First-principles data

[GGA-PBEsol] PdAl, (110) film, about 10 Å thick, with In for the outermost Al: average nearest-neighbor distance = 2.533 Å, thickness between the outermost atoms = 10.37 Å, shortest interatomic distance between a substituted site and the remainder of the film = 2.695 Å
[PBEsol+DMFT] intermetallic Co2Pt3Ni4 in C2/m, #12: largest local d moment surviving at long times in the paramagnet = 1.327 μ_B, largest instantaneous d-shell magnetic moment = 1.804 μ_B, QP mass enhancement = 2.482
[r²SCAN] yttrium nickel fluoride Y2NiF8 in C2/m, #12: largest local spin magnetic moment μ_spin = 1.753 μ_B
[GGA-PBEsol] intermetallic Co2CuSn4 in R-3m, #166: bulk modulus B_0 = 111 GPa
[r²SCAN] indium aluminum antimonide In5Al2Sb7 in P1, #1, Sn atom occupying an In lattice site (site 1 of 3), 1 in 10: lattice parameter a = 6.468 Å, cell parameter along the b axis = 7.933 Å, cell length c = 10.24 Å, avg. dopant–NN distance (4 neighbors) = 2.886 Å, volumetric strain based on volume per atom = 1.299 %
[r2SCAN+rVV10] YTaO4 in Pmn21, (100) surface, 3.5 Å film: E_surf = 0.92 J m-2
[HSE] Nb2MoSe2Te4 in P3m1, #156: average DOS within approximately ±0.4 eV of the Fermi level = 0.483 states/eV per atom
[r²SCAN] lanthanum palladium zinc germanide La2Pd3ZnGe4 in C222, #21, Sn atom occupying a Ge lattice site (site 2 of 3), 1 in 12: energy of substitution = 0.22 eV
[HSE] (110)-oriented intermetallic ScPdAg surface in I4mm, #107, 9.7 Å film: computed bandgap = 0.00 eV
[LAK] Sc4Ru3Ga in R-3m, neutral Ru vacancy (8-fold site), 32-atom cell: average DOS within approximately ±0.4 eV of the Fermi level = 0.502 states/eV per atom
[r2SCAN+rVV10] calcium indium gallium fluoride CaInGaF6 in P312, #149, neutral H in an interstitial position, 27-atom cell: computed largest energy gap near the Fermi level = 2.352 eV, computed E_LUMO − E_HOMO = 1.187 eV
[r²SCAN] CsRbO in R3m, (11-20) surface, 6.2 Å film: electron affinity χ = 1.27 eV
[GGA-PBEsol] lanthanum rhodium platinum phosphide La2Rh3PtP4 in C222, #21, Fe atom occupying a Rh lattice site (4-fold site), 1 in 9: average DOS within approximately ±0.4 eV of the Fermi level = 0.491 states/eV per atom, spin polarisation near the Fermi level = -1.87 %, total spin moment per cell = 2.279 μ_B, largest local spin magnetic moment μ_spin = 1.926 μ_B
[GGA-PBEsol] hafnium platinum silicide HfPtSi2 in Pmn2_1, #31, (010) surface, 11.4 Å film: E_vac − E_F = 3.94 eV
[r²SCAN] strontium palladium phosphide SrPd3P in Pm, #6, C atom occupying a P lattice site, 1 in 6: lattice parameter a = 4.375 Å, cell parameter along the b axis = 4.357 Å, cell length c = 4.843 Å, avg. dopant–NN distance (6 neighbors) = 2.120 Å, volumetric strain based on volume per atom = -2.316 %
[r²SCAN] alpha-germanium(IV) nitride, Mn atom occupying a Ge lattice site (site 2 of 2), 1 in 12: total spin moment per cell = 3 μ_B, largest local spin magnetic moment μ_spin = 2.495 μ_B
[HSE] Cd2Ge2P3As in C2: computed bandgap = 1.39 eV
[rVV10] HfTaS3Se in Pm, #6, isolated sheet, 1 layer (remark: doubtful): E_vac − E_F = 5.27 eV
[HSEsol] Ga2Si2O7 in P2_1/c, #14: computed lowest direct band-gap energy E_dir = 5.738 eV
[GGA-PBEsol] KPrTe2 in R-3m: mean atomic volume = 36.3 A^3/atom; vs measured: volume 37.21 Å³/atom (diffraction)
[GGA-PBEsol] TiGe2 in P6222, (11-20) surface, 10.6 Å film: average DOS within approximately ±0.2 eV of the Fermi level = 0.658 states/eV per atom
[MS0] (100)-oriented intermetallic SrHfPt surface in P4/nmm, #129, 9.3 Å film: average DOS within approximately ±0.2 eV of the Fermi level = 1.248 states/eV per atom
[GGA-PBEsol] (110)-oriented intermetallic Au2AgAl surface in P4/mmm, #123, 8.7 Å film (remark: doubtful): average DOS within approximately ±0.2 eV of the Fermi level = 0.330 states/eV per atom
[r²SCAN] Ru3Ir2Co5 in P3m1: average DOS within approximately ±0.4 eV of the Fermi level = 0.923 states/eV per atom, spin polarisation near the Fermi level = -25.81 %, largest local spin magnetic moment μ_spin = 1.966 μ_B